Within PET-OMat-S (machine-learned potential), L10 PtFe (P4/mmm) (+0.8% biaxial strain in the (001) plane) (remark: not the ground state) is found to have a volume of 13.1 Å³/atom. Experimentally, unstrained PtFe (P4/mmm) has a volume of 13.70 Å³/atom (diffraction).

Sn<sub>2</sub>Co<sub>4</sub>CuMn (P4/mmm) (+1.5% (001) biaxial strain) was studied in HSE06 hybrid DFT (remark: doubtful: it relaxed to a cell whose proportions differ from the given one's by over 8%), where its volume equals 15.0 Å³/atom.

Within DFT (PBEsol), Sn<sub>2</sub>In<sub>3</sub>Pd<sub>4</sub>Sb (P3m1) is found to have a volume of 20.9 Å³/atom.

TiSiGe (Amm2) was studied in HISS, where its volume equals 14.7 Å³/atom.

PbInTi<sub>4</sub>N<sub>2</sub> (P-6m2) (-3.6% (0001) biaxial strain) was studied in r2SCAN meta-GGA, where its volume equals 14.3 Å³/atom.

GaFeVC (P-3m1) was studied in MACE-MPA-0 (machine-learned potential), where its volume equals 11.4 Å³/atom.

Within r2SCAN meta-GGA, YTa7O19 (P-6c2) (+1% biaxial strain in the (0001) plane) is found to have a volume of 12.5 Å³/atom.

Within WC, AuSb<sub>3</sub>O<sub>6</sub> (P2/m) is found to have a volume of 14.8 Å³/atom.